DFT results

1. WSeTe, sheet, -2.4% biaxial strain in its plane: PBEsol+SOC calculated E_g (direct) 1.020 eV
2. Rb2Ca2AsSb [P4mm]: DFT-PBEsol calculated E_g (direct) 1.478 eV
3. Al₃YB₂N₆ [P3m1]: DFT-r2SCAN calculated E_g (direct) 2.889 eV
4. HfSiO₄ (hafnium(IV) silicate) [P2₁/c]: PBE0 calculated E_g (direct) 5.482 eV
5. ordered Cd₀.₂₅Mg₀.₇₅S₀.₇₅Te₀.₂₅ [P3m1]: HSE06@PBE calculated E_g (direct) 1.745 eV
6. GaBP2 [P3m1], -1% uniaxial strain along [0001]: HSE06@PBE calculated E_g (direct) 1.700 eV
7. PbP, sheet: DFT-PBE calculated E_g (direct) 0.654 eV
8. ordered Mg₀.₄Cd₀.₄Hg₀.₂Te [P3m1]: HSE06@PBE calculated E_g (direct) 0.957 eV
9. Hf₃GeO₈ [P4̄3m]: GW (G0W0@PBE) calculated E_g (direct) 5.962 eV
10. ordered Ge₀.₇₅Si₀.₂₅ [P6̄m2], +1% uniaxial strain along [0001]: r2SCAN+rVV10 calculated E_g (direct) 0.639 eV
11. ZnIn2Se4 [Aem2]: revPBE calculated E_g (direct) 1.118 eV [observed: ZnIn2Se4 (phase not stated): smallest direct gap = 2.0 eV]
12. PbSiO₃ (lead(II) metasilicate) [Pm3̄m]: DFT-PBEsol calculated E_g (direct) 3.098 eV
13. high-temperature clinoenstatite (MgSiO3) [C2/c]: GLLB-SC calculated E_g (direct) 8.364 eV [observed: MgSiO3 (enstatite, Pbca): band gap = 8.8 eV (300 K, normal-incidence specular reflectance)]
14. ordered Hf₀.₅Zr₀.₅GeO₄ [I4̄m2]: DFT-PBEsol calculated E_g (direct) 4.257 eV
15. 2H-WSSe, +1.5% shear strain between [1-100] and [11-20]: PBE+D3(BJ) calculated E_g (direct) 1.722 eV [observed: WSSe (alloy, P63/mmc): optical gap = 1.77 eV (1 layer, micro-photoluminescence peak)]
16. PbHfO₃ (lead hafnium oxide) [P4mm]: DFT-PBEsol calculated E_g (direct) 2.557 eV [observed: PbHfO3 (perovskite, Pbam): band gap = 3.4 eV (optical measurement)]
17. ordered Mg₀.₅Zn₀.₅GeO₃ [R3], +2% biaxial strain in the (0001) plane, other dimensions held: HSE06@PBE calculated E_g (direct) 4.508 eV
18. In₂BaSbP [P6₃mc]: DFT-PBE calculated E_g (direct) 0.471 eV
19. WPbBa₂O₆ [I4/m]: HSE06@PBE calculated E_g (direct) 3.254 eV
20. alpha-caesium lead iodide: vdW-DF calculated E_g (direct) 1.673 eV
21. SnSi₅C₆ [C2], at 5 GPa: HSE06@PBE calculated E_g (direct) 2.354 eV
22. ordered PbZr₀.₅Ti₀.₅O₃ [P4mm]: PBEsol+U calculated E_g (direct) 2.797 eV
23. HfZr3O8 [P1]: DFT-PBE calculated E_g (direct) 3.769 eV
24. willemite-II trisilicon tetranitride, +1% biaxial strain in the (001) plane: GFN1-xTB (tight binding) calculated E_g (direct) 4.751 eV [observed: unstrained Si3N4 (cubic spinel, Fd-3m): band gap = 4.8 eV (powder, soft X-ray absorption and emission spectroscopy)]
25. RbCSeF₃ [P2₁/c]: DFT-HSE06 calculated E_g (direct) 4.861 eV
26. ordered Ga₀.₅Al₀.₅N [P3m1], -2% biaxial strain in the (0001) plane: DFT-PBE calculated E_g (direct) 2.630 eV
27. HfSiC₂ [P3m1]: HSE06@PBE calculated E_g (direct) 1.935 eV
28. ordered Ge₀.₅Si₀.₅O₂ [Cmmm], +3% biaxial strain in the (001) plane: PBE0@PBE calculated E_g (direct) 5.436 eV
29. LuTaO4 [Cmc21], at 10 GPa: WC calculated E_g (direct) 3.602 eV
30. ordered Mg₀.₃₇₅Zn₀.₆₂₅O [Pm]: HSE06@PBE calculated E_g (direct) 3.394 eV
31. trigonal elemental selenium, -1% biaxial strain in the (0001) plane: HSE06@PBE calculated E_g (direct) 0.948 eV [observed: unstrained Se (P3221): smallest direct gap = 1.95 eV (at an unstated temperature)]
32. Tl₃GeF₇ [P4/mbm]: PBE0@PBE calculated E_g (direct) 5.479 eV